Computed values

When KBeSb (P6_3/mmc, No. 194) is calculated with rVV10, the reciprocal of the direction-averaged inverse hole effective mass is 0.281 mₑ. When BeAg2SnSe4 (I-42m) (on the lattice of BeAg2SnS4) is calculated with MS0, the calculated Eg (direct) is 0.183 eV. When Sr2Zn3Al4Si (P-4m2) is calculated with MACE-MPA-0 (machine-learned potential) (remark: without LO-TO splitting), the highest-frequency Γ mode without LO–TO splitting is 287 cm-1. When BaCa8As2P4 (P1, No. 1) is calculated with GGA-PBEsol, the static relative permittivity is 16.7. When MgCdZn2Te4 (P-4m2, No. 115) is calculated with GGA-PBEsol, the reciprocal of the direction-averaged inverse hole effective mass is 0.228 mₑ, the G_VRH is 17.08 GPa, the VRH Young's modulus is 45.34 GPa, the C11 is 71.64 GPa and the C12 is 22.84 GPa. When GaAlSb2 (I-42d) is calculated with PET-MAD-S 1.6 (machine-learned potential), the atomic volume is 29.2 Å3/atom. When Pd5Sn (C2/m, No. 12) is calculated with r²SCAN, the E_f is -0.37 eV/atom. When Na2PbGeS4 (I-42m) is calculated with r2SCAN+rVV10+SOC, the reciprocal of the direction-averaged inverse hole effective mass is 0.958 mₑ. We ran PET-MAD-S 1.6+D3(BJ) (machine-learned potential) on SrZnNBr (R-3m, No. 166) and found that its atomic volume is 18.5 Å3/atom. When MgZn3SSe3 (Cm, No. 8) is calculated with GGA-PBEsol, the lowest optical phonon frequency at Γ (imaginary shown as negative) is 53.42 cm-1. When PbHg3S2Te2 (R3m, No. 160) is calculated with HISS, the atomic volume is 32.0 Å3/atom. When HfWSi (Fmmm, No. 69) is calculated with PET-OMat-S (machine-learned potential), the G_VRH is 102.8 GPa, the VRH Young's modulus is 261.6 GPa, the Poisson's ratio (Voigt–Reuss–Hill average) is 0.273, the longitudinal acoustic velocity (polycrystalline average) is 4.971 km s⁻¹, the speed of sound (shear waves, polycrystal) is 2.778 km s⁻¹ and the ΘD (elastic) is 363.6 K. We ran HSE06 on Mg4P2O (I4/mmm, No. 139) and found that its calculated Eg (direct) is 2.601 eV. When BeP (C2/m, No. 12) is calculated with r²SCAN, the atomic volume is 12.3 Å3/atom. We ran PET-OMat-S (machine-learned potential) on kotulskite (PdTe) (P63/mmc) (-2.25% uniaxial strain along [0001]) (remark: without LO-TO splitting) and found that its highest-frequency Γ mode without LO–TO splitting is 194 cm-1. We ran r²SCAN on Mg2STe (P3m1, No. 156) (remark: without LO-TO splitting) and found that its highest-frequency Γ mode without LO–TO splitting is 346 cm-1. We ran HSE06 on orthorhombic CsPbBr3 and found that its calculated band gap is 3.72 eV. We ran GGA-PBEsol on ZrTaFe2 (P4/mmm, No. 123) and found that its atomic volume is 14.6 Å3/atom. We ran GGA-PBEsol on HfTiZnIn (P4mm, No. 99) and found that its atomic volume is 17.9 Å3/atom. We ran r2SCAN+rVV10 on ScMoCr4 (F-43m, No. 216) and found that its DOS within ~0.2 eV of EF is 0.598 states/eV per atom. When Ba3MgCd2O6 (C2, No. 5) is calculated with MACE-MPA-0+D3(BJ) (machine-learned potential), the incompressibility is 71 GPa. When Ru2MnGa (Fm-3m, No. 225) (fixed Co2MnGa cell) is calculated with r²SCAN, the lowest optical phonon frequency at Γ (imaginary shown as negative) is 296.6 cm-1. We ran HSE06 on Pd5Pt (Cmmm) and found that its calculated band gap is 0.00 eV. We ran PBEsol+SOC on TiAu5 (Cmmm, No. 65) and found that its DOS within ~0.2 eV of EF is 0.762 states/eV per atom, its maximum local spin moment is 0.407 μB and its largest absolute orbital contribution to an atom's magnetic moment is 0.013 μB. When Ir4SbAs3Se4 (R3, No. 146) is calculated with GGA-PBEsol, the atomic volume is 18.0 Å3/atom. We ran r²SCAN on LiInAs (P-3m1, No. 164) and found that its atomic volume is 22.8 Å3/atom. When NbZr2 (P6/mmm, No. 191) is calculated with r2SCAN+D3(BJ)-ATM, the calculated band gap is 0.00 eV. When C4S6 (P2_1/c, No. 14) is calculated with BEEF-vdW (remark: doubtful: it relaxed to a cell whose proportions differ from the given one's by over 8%), the atomic volume is 23.0 Å3/atom. When C4S6 (P21/c) is measured, the volume is 19.03 Å³/atom (293 K, diffraction). When Cd2Ge2AsP3 (C2) (-2% uniaxial strain along [100]) is calculated with HSE06, the atomic volume is 23.0 Å3/atom. When Zr2HfTi3O2 (Imm2, No. 44) is calculated with r²SCAN, the mean separation ⟨d⟩ between hafnium and its 2 closest neighbors is 2.166 Å. When Ba2ZnO2Br2 (C2/m, No. 12) is calculated with GGA-PBEsol (remark: without LO-TO splitting), the highest-frequency Γ mode without LO–TO splitting is 681 cm-1. We ran r²SCAN on Ca5Se4Te (I4/m, No. 87) and found that its calculated band gap is 2.36 eV.